At the HSE06+D3(BJ) level, C<sub>12</sub>H<sub>16</sub>Cl<sub>4</sub>N<sub>2</sub>O<sub>6</sub>Pt (space group P-1) shows a calculated minimum direct energy gap of 2.627 eV.
At the HSE06 hybrid DFT level, ordered Cd<sub>0.4</sub>Zn<sub>0.6</sub>Se (space group I-4m2) ((001) biaxial strain, ε = +2.4%) shows a calculated minimum direct energy gap of 1.787 eV, a hole effective mass m<sub>h</sub>* harmonically averaged over directions of 0.345 m_0, a total energy per atom referenced to zero strain of 5.507 meV per atom and a direction-averaged in-plane stress σ<sub>ip</sub> (positive for tension) of 1.422 GPa.
As measured, La2MoO6 (I-42m) at ambient pressure has a band gap of 3.65 eV (powder, absorption edge from reflection spectrum). According to DFT (PBEsol), La<sub>2</sub>MoO<sub>6</sub> (space group I-42m) (external pressure of 3 GPa) has a calculated minimum direct energy gap of 3.604 eV.
At the HSE06 hybrid DFT level, MgZn<sub>6</sub>S<sub>6</sub>Se (space group R3m) ((0001) biaxial strain, ε = +2%) shows a calculated minimum direct energy gap of 2.770 eV.
According to GW (G0W0@HSE06), C<sub>3</sub>H<sub>5</sub>NTe<sub>2</sub> (space group P-1) (external pressure of 4 GPa) has a calculated minimum direct energy gap of 2.840 eV.
According to HSE06+D3(BJ), C<sub>7</sub>H<sub>8</sub>S (space group P2<sub>1</sub>) (+3.6% biaxial (010) strain at constant perpendicular cell length) has a calculated minimum direct energy gap of 4.777 eV and a hole effective mass m<sub>h</sub>* harmonically averaged over directions of 5.952 m_0.
When Bi2S3 (Pnma) is measured, the smallest direct gap is 1.7 eV (electrodeposited film). At the sX-LDA level, Bi<sub>2</sub>S<sub>3</sub> (space group P-42<sub>1</sub>c) shows a calculated minimum direct energy gap of 1.524 eV and a median optical transition energy E<sub>med</sub> of 3.933 eV.
According to HSE12, CCl<sub>3</sub>F<sub>3</sub>Si (space group C2/m) has a calculated minimum direct energy gap of 8.399 eV.
According to HSE06 hybrid DFT, ZnCd<sub>3</sub>STe<sub>3</sub> (space group P3m1) has a calculated minimum direct energy gap of 0.889 eV.
According to rVV10, C<sub>4</sub>H<sub>21</sub>NO<sub>6</sub> (space group P2<sub>1</sub>/m) (external pressure of 2 GPa) has a calculated minimum direct energy gap of 4.651 eV.
According to HSE06 hybrid DFT, Ti<sub>3</sub>SnO<sub>8</sub> (space group Immm) has a calculated minimum direct energy gap of 3.436 eV.
At the DFT (PBEsol) level, Cs<sub>2</sub>LiRhF<sub>6</sub> (space group P-3m1) (+1% [11-20] uniaxial strain) shows a calculated minimum direct energy gap of 2.210 eV.